Computed values

MACE-MPA-0 (machine-learned potential) run on Li2PdO2 (Immm) finished: volume = 10.8 Å³/atom; vs measured: volume = 10.41 Å³/atom (diffraction)
vdW-DF-cx run on TaTiNbN3 (I4mm, #107), same cell size and shape as HfTiNbN3 finished: density of states within about 0.2 eV of the Fermi level = 0.457 states/eV per atom
LDA run on α-Ta2C (P-3m1), at 3 GPa finished: density of states within about 0.2 eV of the Fermi level = 0.241 states/eV per atom
r2SCAN run on B6P (R-3m, #166), -1.2% isotropic strain within the (0001) plane finished: calculated smallest direct gap = 2.797 eV